First-principles data

MgZn2CdO4 in No. 6; PBEsol (remark: doubtful); mean electronic dielectric constant ε∞ 4.886; n_avg (long-wavelength limit, mean over directions) 2.210
CsRb3 in No. 225, strontium-on-cesium substitution (SrCs), 1 out of 8; PET-OMAD-S (machine-learned potential); energy of substitution 0.43 eV
WMoS2Se2 in No. 156, tellurium-on-sulfur substitution (TeS) (next to 3 Mo), 1 out of 8; r2SCAN (remark: doubtful: it includes the strain energy of another functional's geometry); energy of substitution 1.05 eV
anatase TiO2; vdW-DF-cx; theoretical largest eigenvalue gap in the neighborhood of the Fermi level 2.109 eV; theoretical E_LUMO − E_HOMO 2.109 eV; vs expt.: band gap 3.2 eV (anatase)
ZrPI, isolated sheet; PBEsol (remark: doubtful); ionization potential (IP) 6.40 eV
Ti2NCl in No. 187, carbon-on-nitrogen substitution (CN), 1 out of 9; PBE; cell parameter a 3.004 Å; unit-cell parameter c 6.443 Å; average bond length at the dopant site (6 nearest neighbors) 2.185 Å; change in average atomic volume 0.548 %
GaAl3N4 in No. 215; PBEsol; theoretical largest eigenvalue gap in the neighborhood of the Fermi level 3.318 eV; theoretical E_LUMO − E_HOMO 3.318 eV; vs expt.: Al0.75Ga0.25N (alloy, wurtzite, P63mc): band gap 5.25 eV (film, 300 K, deep-UV photoluminescence)
SnSi4C3Ge2 in No. 160, (11-20) surface plane, t_film = 7.0 Å; r2SCAN+SOC; density of states N(E) averaged over approximately EF ± 0.2 eV 0.176 states/eV per atom